At the r2SCAN level, brannerite-type ZnV2O6 (C2/m) shows a volume of 11.1 Å³/atom. Experimentally, ZnV2O6 (C2) has a volume of 11.07 Å³/atom (diffraction).
At the r2SCAN level, TbTh3 intermetallic (Pm-3m) shows a shear modulus of 34 GPa and a Young's modulus of 83 GPa.
At the PBEsol ΔSCF, scaled to measurement level, strontium yttrium fluoride (SrYF5) (C2/c) shows an estimated energy of Ce³⁺'s lowest 4f-5d absorption of 3.83 eV.
According to r2SCAN, iron germanide (Fe5Ge) (C2/m) has a shear modulus of 83 GPa and a Young's modulus of 214 GPa.
At the r2SCAN+rVV10 level, lithium cadmium tin telluride (Li2CdSnTe4) (I-4) shows a volume of 32.6 Å³/atom.
According to HSE06, BiTa3Nb8O28F4 (Cmmm) has a magnetic moment of 0.00 μB/atom.
According to r2SCAN, Ru4Rh3 (P-3m1) has a shear modulus of 184 GPa and a Young's modulus of 461 GPa.
According to r2SCAN, Ag2HgGeTeSe3 (P1) has a bulk modulus of 21 GPa.
According to r2SCAN, cobalt germanide (Co2Ge3) (C2/c) has a density of 7.61 g/cm³, an energy above competing phases of 101 meV/atom, a cohesive energy of 4.19 eV/atom and a states at Fermi level of 0.34 per eV per atom.
At the r2SCAN level, ordered In0.25Ga0.75Se (P6_3mc) shows an electronic permittivity by r2SCAN of 6.97.
According to r2SCAN, potassium palladium antimonide (KPd5Sb3) (Cmcm) has a density of 8.06 g/cm³, an energy above competing phases of -15 meV/atom, a cohesive energy of 3.73 eV/atom and a states at Fermi level of 0.38 per eV per atom.
According to HSE06, Sr3CaGa8(SeO3)16 (P1) has a magnetic moment of 0.00 μB/atom.
At the r2SCAN level, the (011) surface of hafnium zirconium arsenide (Hf2ZrAs) (Cmcm) shows a surface energy of 2.02 J/m2.
At the r2SCAN level, Ce11Ni4In9 intermetallic (Cmmm) shows a formation energy of -0.51 eV/atom.
At the RPBE level, the (114) surface of TaPd12Sn3 intermetallic (P4/mmm) shows a surface energy of 1.06 J/m2.
According to r2SCAN+rVV10, the (1-10) surface of rhodium cadmium arsenide (RhCd12As23) (P1) (remark: may be polar) has a surface energy of 0.70 J/m2.
According to r2SCAN, the (001) surface of stishovite (SiO2) (P42/mnm) has an ionization potential of 7.10 eV. Experimentally, SiO2 (amorphous) has an ionisation energy of 9.4 eV.
At the PBEsol level, Sc6Ru7Al16 intermetallic (Fm-3m) shows a bulk modulus of 138 GPa.
At the the RPA on formation and cohesion (on r2SCAN's orbitals) level, platinum tin silicide (Pt5SnSi) (P4/mmm) shows a cohesive energy by the RPA of 5.67 eV per atom.
According to r2SCAN, a neutral yttrium monovacancy in yttrium lead oxide (Y2PbO) (P4/nmm) (Y-rich conditions) has a formation energy of 1.48 eV.
According to r2SCAN, tungsten nitride (WN2) (Fd-3m) has a volume of 25.6 Å³/atom. In experiments on WN2 (R-3m), the volume is 13.18 Å³/atom (diffraction).
At the r2SCAN+U level, the (11-20) surface of strontium manganese fluoride (SrMn2F6) (P-31m) shows a surface energy of 0.59 J/m2.
At the r2SCAN+rVV10 level, Pt4Cu3 intermetallic (R-3m) shows a formation energy of -0.15 eV/atom.
At the HSE06 level, BaCe2EuO6 (Pmn21) (remark: the magnetic order is undecided) shows a largest atomic moment of 6.77 μB, a magnetisation of 0.50 T and a lead of parallel spins over the best other order of 0.0 meV per magnetic atom.
According to r2SCAN, Mg4RhAg3 intermetallic (P4/mmm) has a density of 6.35 g/cm³, an energy above competing phases of 1 meV/atom, a cohesive energy of 2.91 eV/atom and a states at Fermi level of 0.28 per eV per atom.
According to r2SCAN+rVV10, Y2(CN2)NBr (Cmmm) has a formation energy of -1.54 eV/atom.
According to r2SCAN, zirconium niobium nitride (Zr4Nb3N8) (P-1) (spin-unpolarized) has a density of 7.02 g/cm³, a cohesive energy of 6.93 eV/atom and a states at Fermi level of 0.258 per eV per atom.
According to r2SCAN, zirconium titanium nitride (ZrTi2N3) (Immm) has a magnetic moment of 0.00 μB/atom.
According to PBEsol, yttrium rhodium zirconium nitride (Y7RhZr8N16) (P-1) has a formation energy of -1.76 eV/atom.
According to r2SCAN, Bi7V8WO32 (P1) has a volume of 13.4 Å³/atom.
At the the study of adsorption in the RPA (on RPBE's orbitals and structures) level, the (0001) surface of Ta2GaC MAX phase (P63/mmc) shows an energy of CO on one atom less that at its best other site, in the RPA of 0.65 eV.
According to r2SCAN, ThB2C (R-3m) has a shear modulus of 131 GPa and a Young's modulus of 318 GPa.